Calculated properties

Formula  Space group  System  Theory  Remark  Result  experimental value
aluminium hydride  R-3c  at a pressure of 5 GPa  GLLB-SC  -  conduction-band effective mass 0.39 m₀  -
H2CdO2  P-3m1  -  PET-MAD-S 1.6+D3(BJ) (machine-learned potential)  -  average volume per atom 9.8 Å^3/atom  H2CdO2 (Cm): volume = 9.85 Å³/atom (diffraction)
Pt2Si  I4/mmm  +2.25% shear strain between [100] and [001]  DFT (r2SCAN)  -  electronic DOS in a window of about ±0.2 eV centered on the Fermi energy 0.236 states/eV per atom; average Fermi velocity 11.11 10⁵ m/s; direction-averaged ω_p 7.396 eV; (ρλ)_avg over directions 10.89 10⁻¹⁶ Ω m²; elastic strain energy 1.639 meV/atom; τ 1.464 GPa  -
rutile SnO2  P42/mnm  -3% biaxial strain in the (001) plane, other dimensions held  DFT (r2SCAN)  -  calculated energy band gap 2.41 eV  unstrained SnO2 (rutile, P42/mnm): band gap = 3.8 eV (powder, UV-vis-NIR diffuse reflectance)
In1 Na1 Se2  R-3m  -  PBE+rVV10L  -  calculated energy band gap 1.00 eV  -
Hf1 Pt2 Sn1  Fm-3m  -  MACE-MPA-0 (machine-learned potential)  without LO-TO splitting  top zone-centre optical mode 143 cm-1  -
rhombohedral antimony  R-3m  under biaxial strain of +2% in the (0001) plane, other dimensions fixed  DFT-PBEsol  without LO-TO splitting  top zone-centre optical mode 136 cm-1  unstrained Sb (rhombohedral beta-phase (grey arsenic type), R-3m): highest zone-centre phonon = 149.2 cm⁻¹ (Raman spectroscopy)
K1 Nb1 O2  P6_3/mmc  -  DFT-PBEsol  -  stiffness matrix element C13 56.80 GPa; stiffness matrix element C33 298.4 GPa; stiffness matrix element C44 74.84 GPa; Voigt-Reuss-Hill Poisson ratio ν_VRH 0.238; isotropic aggregate V_P 7.180 km s⁻¹; transverse wave speed c_T in a polycrystalline solid 4.210 km s⁻¹  -
zinc-blende AlP  F-43m  +2.4% biaxial strain in the (001) plane  DFT-PBEsol  -  isotropic aggregate V_P 7.780 km s⁻¹; transverse wave speed c_T in a polycrystalline solid 4.439 km s⁻¹; elastic Debye temperature θ_D 533.4 K  unstrained AlP (F-43m): Debye temperature = 687 K (300 K)
breithauptite (nickel antimonide)  -  -  DFT (r2SCAN)  -  average volume per atom 17.1 Å^3/atom  volume = 17.22 Å³/atom (diffraction)
NaN3  R-3m  -  DFT (r2SCAN)  -  average volume per atom 14.2 Å^3/atom  -
AuInO2  P63/mmc  -  DFT-PBEsol  doubtful  average nearest-neighbor distance 2.072 Å; c-axis lattice parameter 12.34 Å; average distance from the Au site to its 2 nearest neighbors 2.035 Å  -